DFT results

Ru-Bi compound RuBi₂ in C2/m by HSE06 hybrid DFT => V/N 25.3 Å3/atom
HfZrTaS6, sheet, +2.4% biaxial strain in its plane by DFT (PBEsol) (remark: doubtful) => work function 5.27 eV
Ba2ZnSeO6 in Fm-3m by MACE-MPA-0 (machine-learned potential) => V/N 13.3 Å3/atom
strontium manganese phosphide SrMnP in P4/nmm, at 1.5 GPa by r2SCAN meta-GGA => N(E) within ~0.2 eV of EF 0.460 states/eV per atom, spin polarization near the Fermi level -51.70 %, largest local magnetic moment (spin contribution) 2.139 μ_B
cubic NZr by DFT-LDA (remark: doubtful: it includes the strain energy of another functional's geometry) => ΔEf -2.20 eV atom⁻¹ [measured: formation enthalpy = -365.5 kJ/mol (298 K)]
copper oxide Cu₂O in Imma, +1% biaxial strain in the (010) plane by r2SCAN meta-GGA => V/N 13.2 Å3/atom [measured: unstrained Cu2O (Pn-3m): volume = 12.96 Å³/atom (diffraction)]
NbCr3C4 in Pm-3m, -3% biaxial strain in the (001) plane by SCAN+rVV10 => N(E) within ~0.2 eV of EF 0.552 states/eV per atom, spin polarization near the Fermi level 71.62 %, largest local magnetic moment (spin contribution) 2.284 μ_B
rubidium potassium sodium antimonide RbKNaSb in P6₃mc by SOGGA => directionally averaged hole effective mass (harmonic mean) 0.668 m_e, G_VRH 9.13 GPa, Hill-averaged Young's modulus 22.66 GPa, second-order elastic constant C11 30.43 GPa, second-order elastic constant C12 9.39 GPa
Ti-Ru compound Ti₂Ru in P-3m1 by HSE06 hybrid DFT => net magnetic moment μ 0.48 Bohr magnetons per atom
Ca-Pd-Bi compound CaPd₆Bi in Cmmm by SevenNet-l3i5 (machine-learned potential) => ΔEf -0.40 eV atom⁻¹
ClCsF₂ in R-3m by PET-MAD-S 1.6 (machine-learned potential) => V/N 29.5 Å3/atom
Mn-Ru-Ga compound MnRu₅Ga₄ in P4/mmm, on the lattice of MnCo5Ga4 by HSEsol => computed E_gap 0.00 eV
titanium chromium nitride Ti₄CrN₄ in I4/m, +3.6% biaxial strain in the (001) plane, other dimensions held by r2SCAN meta-GGA => average nearest-neighbour interatomic distance 2.029 Å, smallest first-neighbour distance of titanium 2.016 Å, largest Ti–ligand distance in the first coordination shell 2.270 Å
vanadium molybdenum selenide V₂MoSe₆ in P1, P1 order by PET-MAD-S 1.6 (machine-learned potential) (remark: doubtful: it includes the strain energy of another functional's geometry) => ΔEf -0.71 eV atom⁻¹
SnCd2STe2 in Imm2, on the lattice of SnGe2STe2 by BLYP => computed E_gap 0.00 eV
Mn-Zn-Sn compound Mn₆ZnSn in P-6m2 by AM05 (remark: not the ground state) => N(E) within ~0.2 eV of EF 1.583 states/eV per atom, spin polarization near the Fermi level 52.80 %, largest local magnetic moment (spin contribution) 1.288 μ_B
uranium cobalt silicide UCo₅Si₃ in P4/mmm, +1.5% biaxial strain in the (001) plane by AM05 => N(E) within ~0.2 eV of EF 1.641 states/eV per atom, spin polarization near the Fermi level 28.00 %, largest local magnetic moment (spin contribution) 1.303 μ_B
Co-Ru compound Co₈Ru in I4/mmm by MACE-MPA-0 (machine-learned potential) => V/N 11.3 Å3/atom
calcium vanadium chromium boride CaVCrB₆ in Imm2, -0.8% biaxial strain in the (001) plane by HSE06 hybrid DFT => computed E_gap 0.00 eV
Cl₂Li₅PS₄ in Amm2, -4.5% uniaxial strain along [010] by PET-OMAD-S (machine-learned potential) => V/N 17.7 Å3/atom
Ti-Pt compound Ti₃Pt in Pm-3n by LAK => ΔEf -0.66 eV atom⁻¹
titanium vanadium tantalum germanide TiV₂Ta₃Ge₃ in Amm2, +2.25% shear strain between [001] and [100] by PET-OMat-S (machine-learned potential) => E_strain 2.635 meV per atom, shear stress σs 2.353 GPa
Pt-Ag compound PtAg in Fd-3m by BLYP (remark: doubtful) => N(E) within ~0.2 eV of EF 0.493 states/eV per atom
C₄Si in R3m, +1.2% uniaxial strain along [0001] by DFT (PBEsol) => V/N 7.6 Å3/atom